DFT results

MgZn3O4 (space group No. 38), (0 1 0) face, thickness t = 11.9 Å | WC (remark: doubtful: the gap is so narrow that the bands may be crossed or inverted) | calculated smallest direct gap 0.091 eV; vs expt.: MgZn3O4 (alloy, P63mc): band gap 3.83 eV (film, optical absorption)
InGaO3 (space group R-3), (0001) surface, 9.5 Å film | PBEsol | calculated smallest direct gap 1.719 eV; vs expt.: bulk InGaO3 (β-Ga2O3 type, C2/m): band gap 3.3 eV (approximate)
GeSc2Se2Te2 (space group No. 44), (0 1 0) face, thickness t = 5.7 Å | PBE | calculated smallest direct gap 1.018 eV
indium monosulfide (space group No. 187) | r2SCAN+D3(BJ) | calculated smallest direct gap 1.184 eV; vs expt.: InS (β, orthorhombic): smallest direct gap 2.58 eV
ScAlN2 (space group No. 156), (11-20) face, thickness t = 10.0 Å | HSE06 | calculated smallest direct gap 3.200 eV
CdZnTe2 (space group No. 160), (11-20) face, thickness t = 8.8 Å | PBE0@PBE | calculated smallest direct gap 3.097 eV
beta-GaSe (space group P63/mmc), sheet, 1 layer | PBE+D3(BJ) | calculated smallest direct gap 2.164 eV; vs expt.: bulk GaSe (P63/mmc): smallest direct gap 1.97 eV (powder, diffuse reflectance)
Mg2Zn3S5 (space group No. 160) | HSEsol | calculated smallest direct gap 3.477 eV
r-BN (space group R3m), sheet, 2 layers | TPSS | calculated smallest direct gap 4.662 eV; vs expt.: BN (hexagonal (layered), P63/mmc): smallest direct gap 6.42 eV (film, 300 K, photocurrent excitation spectroscopy)
Si2GeN4 (space group P21/m), (010) surface, 5.9 Å film | LDA | calculated smallest direct gap 1.628 eV
CuPt-ordered In2PAs (space group R3m), (11-20) surface, 6.3 Å film | PBE | calculated smallest direct gap 0.836 eV
monoclinic zirconia (space group No. 14), (0 1 0) face, thickness t = 10.5 Å | PBE0@PBE | calculated smallest direct gap 4.239 eV; vs expt.: bulk ZrO2 (monoclinic, P21/c): smallest direct gap 5.3 eV (electron energy loss spectroscopy)
InGaP2 (space group No. 156) | HSE06@PBE | calculated smallest direct gap 1.403 eV; vs expt.: Ga0.5In0.5P (alloy, F-43m): band gap 1.9 eV (298 K, direct, random alloy (disordered Ga/In))
matlockite (PbFCl) (space group No. 129), (1 0 0) face, thickness t = 4.1 Å | HSE06 | calculated smallest direct gap 4.934 eV; vs expt.: bulk PbFCl (P4/nmm): optical gap 4.59 eV (single crystal, transmission edge)
alpha-tin selenide (space group No. 62), sheet, 4-layer | HSE06@PBE | calculated smallest direct gap 1.313 eV; vs expt.: bulk SnSe (orthorhombic, Pnma): smallest direct gap 1.2 eV (300 K)
GeSiN2O (space group No. 4), (1 0 0) face, thickness t = 14.4 Å | HSEsol | calculated smallest direct gap 4.601 eV